First-principles data

TiTaC2 (space group P4/mmm) by DFT-PBE -> lattice parameter a 3.123 Å, lattice parameter c 4.400 Å, density 9.784 g/cc, average nearest-neighbor distance 2.200 Å, minimum atomic pair distance r_min 2.200 Å
In7N2P5 (space group Cm), Ge incorporated on the P sublattice (Ge_P) (site 2 of 5), 20% Ge by DFT-PBE (remark: doubtful: the k-mesh, or the interpolation on it, may be too coarse) -> lattice parameter a 13.45 Å, lattice parameter b 3.963 Å, lattice parameter c 12.36 Å, ⟨d⟩ from the doped site to its 4 NNs 2.695 Å, atomic volume change ΔΩ/Ω0 2.056 %
MoAsBr (space group R3m) by PBE+D3(BJ) -> lattice parameter a 3.260 Å, lattice parameter c 19.31 Å, density 7.029 g/cc, average nearest-neighbor distance 2.566 Å, mean layer spacing 6.437 Å
ordered W0.5Mo0.5Al5 (space group P312) by DFT-PBE -> lattice parameter a 4.916 Å, lattice parameter c 8.885 Å
ZrWCS (space group P-6m2), Te incorporated on the S sublattice (Te_S) (next to 6 Zr), 1 in 8 by DFT-PBEsol -> lattice parameter a 3.317 Å, lattice parameter c 11.80 Å, ⟨d⟩ from the doped site to its 6 NNs 2.788 Å, atomic volume change ΔΩ/Ω0 2.124 %
ZrRuP (space group Pnma) by DFT-PBEsol -> lattice parameter a 6.402 Å, lattice parameter b 3.852 Å, lattice parameter c 7.283 Å; vs measured: a = 6.401, b = 3.868, c = 7.32 Å (on the paper's own axes)
ordered Ge1.5Si1.5N4 (space group P-6), Al incorporated on the Si sublattice (Al_Si), 1 in 6 by DFT-PBE -> lattice parameter a 7.943 Å, lattice parameter c 3.029 Å, ⟨d⟩ from the doped site to its 4 NNs 1.852 Å, atomic volume change ΔΩ/Ω0 1.810 %
VFe (space group Pm-3m) by DFT-PBEsol -> lattice parameter a 2.838 Å, density 7.755 g/cc, average nearest-neighbor distance 2.458 Å, minimum atomic pair distance r_min 2.458 Å; vs measured: a = 2.91 Å (295 K, experimental value quoted from the Pearson database)
ordered Ag2Se0.5Te0.5 (space group Pc) by DFT-PBEsol -> lattice parameter a 7.699 Å, lattice parameter b 4.343 Å, lattice parameter c 8.840 Å
Ga3Al2As5 (space group Cm), P substituting for As (site 5 of 5), 1 in 15 by DFT-PBEsol -> lattice parameter a 13.27 Å, lattice parameter b 4.000 Å, lattice parameter c 9.796 Å, ⟨d⟩ from the doped site to its 4 NNs 2.381 Å, atomic volume change ΔΩ/Ω0 -0.790 %
Hg4STe3 (space group Fmm2) by DFT-PBEsol -> lattice parameter a 9.009 Å, lattice parameter b 9.011 Å, lattice parameter c 12.66 Å, density 7.865 g/cc, average nearest-neighbor distance 2.668 Å, average distance from S to its 4 nearest neighbors 2.579 Å
V6Ni16Si7 (space group Fm-3m), Zn substituting for Si (site 2 of 2), 1 in 7 by DFT-PBE -> lattice parameter a 11.09 Å, ⟨d⟩ from the doped site to its 8 NNs 2.299 Å, atomic volume change ΔΩ/Ω0 0.886 %
In4Al2N5P (space group Cm), Ga incorporated on the Al sublattice (Ga_Al) (site 2 of 2), 1 in 4 by DFT-PBEsol -> lattice parameter a 18.36 Å, lattice parameter b 3.420 Å, lattice parameter c 5.777 Å, ⟨d⟩ from the doped site to its 3 NNs 2.017 Å, atomic volume change ΔΩ/Ω0 0.572 %
MgGa2GeN4 (space group I-4), Zn substituting for Ga (site 2 of 2), 1 in 10 by DFT-PBEsol -> lattice parameter a 4.488 Å, lattice parameter c 9.188 Å, ⟨d⟩ from the doped site to its 4 NNs 1.997 Å, atomic volume change ΔΩ/Ω0 0.263 %
PtCdPb (space group P4/nmm) by DFT-PBE -> lattice parameter a 4.728 Å, lattice parameter c 6.520 Å, density 11.73 g/cc, average nearest-neighbor distance 2.865 Å, minimum atomic pair distance r_min 2.853 Å
tantalum pentoxide (Ta2O5) (space group Cmmm) by DFT-r2SCAN -> lattice parameter a 3.838 Å, lattice parameter b 13.04 Å, lattice parameter c 3.858 Å